Q: What does PET-OMat-S (machine-learned potential) give for a (110)-oriented surface of tetragonal SnSe$_2$ [I$\bar{4}$2d] (8.2 Å film)?
A: The surface energy is 0.41 J/m2.

Task: estimate the PET-OMat-S (machine-learned potential) result for Ag substituting for Ge in MgGePb2N4 [I-4] (1 in 4).
Answer: substitution energy 3.42 eV

Task: estimate the DFT (PBEsol) result for a (10$\bar{1}$0)-oriented surface of hexagonal ordered ZnS$_{0.5}$Se$_{0.5}$ [P6$_3$mc] (16.8 Å film).
Answer: surface energy 0.51 J/m2

Q: What does HSE06 hybrid DFT give for triclinic Mn$_2$CrTe$_3$ [P$\bar{1}$]?
A: The largest spin moment on one atom is 4.335 μB.

Task: estimate the r2SCAN meta-GGA result for a neutral Zn-on-Sn antisite (site 2 of 2) in MgZnSn2O6 [R3] (40-atom cell).
Answer: net spin moment of the cell 2 μB and largest spin moment on one atom 0.228 μB

Q: What does DFT (PBEsol) give for a neutral Si-on-Pt antisite (4-fold site) in Pt2Si [P31m] (27-atom cell)?
A: The density of states within about 0.4 eV of the Fermi level is 0.258 states/eV per atom.

Q: What does optB86b-vdW give for an atomically thin sheet of trigonal HfSTe [P3m1] (2 layers)?
A: The density of states within about 0.2 eV of the Fermi level is 0.223 states/eV per atom.

Q: What does DFT (PBEsol) give for ZrGe2SiO8 [P2/m]?
A: The lattice constant a is 4.452 Å, the lattice constant b is 2.928 Å, the lattice constant c is 9.055 Å, the density is 5.523 g/cm³, the mean distance to the nearest neighbour is 1.874 Å and the mean distance from Zr to its 6 nearest neighbours is 2.059 Å.

Task: estimate the r²SCAN+rVV10 result for beta-SbO2 [C2/c].
Answer: volume 12.7 Å³/atom
As measured, SbO2 (C2/c) has a volume of 12.66 Å³/atom (diffraction).

Task: estimate the DFT (PBE) result for Mo-site Sb in 2H-MoS$_2$ [P6$_3$/mmc] (12.5% Sb).
Answer: calculated widest gap near the Fermi level 0.338 eV and calculated gap between filled and empty levels 0.000 eV

Task: estimate the rSCAN result for Si-site In (site 4 of 5) in monoclinic ordered Si$_{0.5}$Ge$_{0.5}$ [Cm] (1 in 15) (remark: doubtful: it includes the strain energy of another functional's geometry).
Answer: substitution energy 0.87 eV

Task: estimate the r²SCAN+D3(BJ) result for Th2O2SeS [P4mm] (remark: doubtful: it includes the strain energy of another functional's geometry).
Answer: energy of mixing from ThOSe and ThOS in the P4/nmm structure 10.39 meV/atom

Task: estimate the PBE+D3(BJ) result for Br substituting for S (next to 3 W) in NbWS4 [P-6m2] (1 in 16).
Answer: substitution energy 1.01 eV

Q: What does DFT-LDA give for a neutral H interstitial in ZnTe [F-43m] (32-atom cell)?
A: The calculated widest gap near the Fermi level is 1.434 eV and the calculated gap between filled and empty levels is 0.000 eV.
When undoped ZnTe (cubic, F-43m) is measured, the band gap is 2.2 eV (298 K).

Task: estimate the PET-OMAD-S (machine-learned potential) result for tetragonal Al$_6$WNb [P4/mmm].
Answer: elastic constant C11 173.1 GPa, elastic constant C12 178.2 GPa, elastic constant C13 60.51 GPa, elastic constant C33 280.4 GPa and elastic constant C44 90.00 GPa

Q: What does DFT (PBEsol) give for a (0001)-oriented surface of D019 SnTi$_3$ (7.0 Å film)?
A: The density of states within about 0.2 eV of the Fermi level is 1.997 states/eV per atom.